compound	space group	system	functional	remark	result	measured
Ga6Se5S	P3m1	under 3 GPa	DFT (LDA)	-	V/N 21.5 Å^3/atom	-
Ga4InSb5	Imm2	-	DFT-PBEsol	-	formation energy from the elements -0.10 eV per atom	-
rock-salt ZnO	Fm-3m	+1% uniaxial strain along [001], other dimensions held	AM05	-	minimum optical phonon frequency ω_min at the Γ point (imaginary modes negative) 183.5 cm-1	-
TiRh2	Cmmm	-	optB88-vdW	-	formation energy from the elements -0.74 eV per atom	-
Sc3Pb	P63/mmc	-	hybrid DFT (HSE06)	-	formation energy from the elements -0.32 eV per atom	-
LiInS2	P3m1	-	AM05	without LO-TO splitting	maximum zone-center phonon frequency (no LO-TO splitting) 381 cm-1	LiInS2 (Pna21): highest zone-centre phonon 400 cm⁻¹ (at room temperature, by infrared reflectivity, on a single crystal)
MgYIr2Ga2	P-3m1	(0001) biaxial strain, ε = +2%	LDA+SOC	-	DOS within ~0.2 eV of EF 0.328 states/eV per atom	-
Ti4AsN2S	P-6m2	-	optB88-vdW	-	DOS within ~0.2 eV of EF 0.365 states/eV per atom	-